{"compound": "LiZnN (lithium zinc nitride)", "space_group": "F-43m", "method": "LAK", "calculated band gap [eV]": 1.23, "experimental value": "band gap = 1.98 eV (photoacoustic spectroscopy)"}
{"compound": "Nb2K3AsSe11", "space_group": "Cc", "method": "B3LYP", "remark": "it relaxed far from the starting structure", "cell parameter a [Å]": 15.544, "cell parameter along the b axis [Å]": 13.815, "length of lattice vector c [Å]": 10.395, "β [°]": 99.35}
{"compound": "CsCdAuS2", "space_group": "Cmme", "method": "DFT (PBEsol)", "enthalpy of formation [eV per atom]": -0.73}
{"compound": "beta-UO3", "space_group": "P21", "method": "LAK", "enthalpy of formation [eV per atom]": -3.29, "experimental value": "formation enthalpy = -1220 kJ/mol (β)"}
{"compound": "ZrCuCsS3", "space_group": "Cmcm", "method": "r2SCAN0", "cell parameter a [Å]": 3.783, "cell parameter along the b axis [Å]": 15.459, "length of lattice vector c [Å]": 9.846, "experimental value": "a = 3.781 Å (single crystal, 293 K, single-crystal X-ray diffraction, on the paper's own axes)"}
{"compound": "GdFe3(BO3)4 (gadolinium ferroborate)", "space_group": "R32", "method": "RPBE", "remark": "in its own antiferromagnetic order", "magnetization M [μB/atom]": 0.00}
{"compound": "CaAl2Si2O7(OH)2·H2O", "space_group": "Cmcm", "method": "HSE06+D3", "enthalpy of formation [eV per atom]": -2.52, "experimental value": "formation enthalpy = -4846.4 kJ/mol for CaAl2Si2O7(OH)2(H2O) (lawsonite, 298.15 K)"}
{"compound": "monoclinic germanium monophosphide", "method": "DFT (PBEsol)", "cell parameter a [Å]": 14.393, "cell parameter along the b axis [Å]": 3.675, "length of lattice vector c [Å]": 8.977, "β [°]": 97.34, "experimental value": "a = 15.195, b = 3.634, c = 9.194 Å (single crystal, single-crystal X-ray diffraction, on the paper's own axes)"}
{"compound": "L12 FeNi3", "space_group": "Pm-3m", "method": "r2SCAN meta-GGA", "enthalpy of formation [eV per atom]": -0.13}
{"compound": "CaWO4 (calcium wolframate)", "space_group": "I41/a", "method": "vdW-DF3-opt2", "longitudinal sound speed [km/s]": 4.61, "transverse speed of sound [km/s]": 2.41, "Debye temperature (Θ_D) [K]": 339, "experimental value": "longitudinal speed of sound = 4.553 km/s (tetragonal, 295 K, Hill average of measured adiabatic single-crystal elastic constants), transverse speed of sound = 2.465 km/s (tetragonal, 295 K, Hill average of single-crystal elastic constants), Debye temperature = 355 K"}
{"compound": "Sn2BaS5", "space_group": "Pccn", "system": "geometry: r2SCAN-rVV10", "method": "LAK", "calculated band gap [eV]": 2.37, "experimental value": "Sn2BaS5 (orthorhombic): band gap = 2.35 eV (single crystal, approximate value)"}
{"compound": "NaCl-type lithium hydride", "method": "RPBE", "cell volume per atom [A^3/atom]": 8.4, "experimental value": "volume = 8.16 Å³/atom (diffraction)"}
{"compound": "KPb2Cl5 (potassium lead chloride)", "space_group": "P21/c", "method": "r2SCAN+D3", "remark": "it relaxed far from the starting structure", "G_iso [GPa]": 13.2, "effective isotropic Young modulus Y [GPa]": 34.1, "isotropic Poisson's ratio": 0.295, "c11 [GPa]": 48.1, "c12 [GPa]": 21.5, "c13 [GPa]": 22.7, "experimental value": "shear modulus = 11.1 GPa (G55, approximate), Young's modulus = 24.9 GPa (single crystal, E2, along axis 2, approximate)"}
{"compound": "PbHfO3 (lead hafnium oxide)", "space_group": "Pbam", "method": "PBE0", "cell volume per atom [A^3/atom]": 14.1, "experimental value": "volume = 14.10 Å³/atom (100 K, diffraction)"}
{"compound": "orthoferrite TbFeO3", "method": "r2SCAN+U, with HSE06's ε∞", "static dielectric constant ε_0": 23.5, "experimental value": "static permittivity = 21.7 (orthorhombic perovskite, single crystal, along c, 300 K, infrared reflectivity fit)"}
{"compound": "alunite (KAl3S2O14H6)", "method": "r2SCAN meta-GGA", "enthalpy of formation [eV per atom]": -2.00, "experimental value": "formation enthalpy = -5169.8 kJ/mol (alunite, 298 K, synthetic, almost stoichiometric)"}
{"compound": "hexagonal lanthanum sesquioxide", "space_group": "P-3m1", "method": "DFT (PBE)", "cell volume per atom [A^3/atom]": 16.6, "experimental value": "La2O3 (Ia-3): volume = 18.62 Å³/atom (diffraction)"}
{"compound": "A15 V3Sn", "space_group": "Pm-3n", "method": "r2SCAN+D4", "remark": "in its own antiferromagnetic order", "magnetization M [μB/atom]": 0.00}
{"compound": "Na2Te (disodium telluride)", "space_group": "Fm-3m", "system": "geometry: r2SCAN-rVV10", "method": "QSGW", "calculated band gap [eV]": 4.69}
{"compound": "cubic calcium difluoride", "method": "revPBE", "static dielectric constant ε_0": 9.9, "experimental value": "static permittivity = 6.8 (fluorite)"}
{"compound": "ScOs2", "space_group": "P63/mmc", "method": "vdW-DF-cx", "cell parameter a [Å]": 5.175, "length of lattice vector c [Å]": 8.458, "experimental value": "a = 5.179, c = 8.484 Å (C14)"}
{"compound": "Cr5Ge3", "space_group": "I4/mcm", "method": "vdW-DF2", "cell volume per atom [A^3/atom]": 14.3}
{"compound": "Sr(OH)2 (strontium dihydroxide)", "space_group": "Pnma", "method": "DFT (PBEsol)", "cell volume per atom [A^3/atom]": 11.3}
{"compound": "AgI", "space_group": "F-43m", "method": "r2SCANh", "calculated band gap [eV]": 2.47, "experimental value": "band gap = 2.8 eV (zincblende)"}
{"compound": "GdFeO3 (gadolinium ferrite)", "space_group": "Pnma", "method": "HSE06 hybrid DFT", "remark": "in its own antiferromagnetic order", "magnetization M [μB/atom]": 0.00, "experimental value": "saturation moment per atom = 0.0098 μB (orthoferrite, in a saturating field, weak ferromagnetic moment of canted antiferromagnet)"}
{"compound": "InYBa2Te5", "space_group": "Cmc21", "system": "geometry: r2SCAN-rVV10", "method": "evGW0", "calculated direct band gap [eV]": 1.90, "experimental value": "band gap = 1.36 eV (powder, diffuse reflectance)"}
{"compound": "NiO (nickelous oxide)", "space_group": "Fm-3m", "method": "PBE+D3", "remark": "D3 may have made this false", "cell volume per atom [A^3/atom]": 9.1, "experimental value": "volume = 9.12 Å³/atom (diffraction)"}
{"compound": "La3S4", "space_group": "I-43d", "method": "revPBE", "cell parameter a [Å]": 8.807, "experimental value": "a = 8.724 Å (single crystal, 300 K)"}
{"compound": "wurtzite InN", "space_group": "P63mc", "method": "DFT (PBE)", "enthalpy of formation [eV per atom]": 0.12, "experimental value": "formation enthalpy = -17 kJ/mol"}
{"compound": "BaMnO3", "space_group": "P63mc", "method": "revTPSS", "remark": "in its own antiferromagnetic order", "magnetization M [μB/atom]": 0.00}
{"compound": "K2Hg(CN)4 (potassium mercuricyanide)", "space_group": "Fd-3m", "method": "optB88-vdW", "cell volume per atom [A^3/atom]": 23.6, "experimental value": "volume = 23.61 Å³/atom (diffraction)"}
{"compound": "CdEuGeS4", "space_group": "Ama2", "method": "DFT (PBEsol)", "Eu spin magnetic moment m_s [μ_B]": 6.70}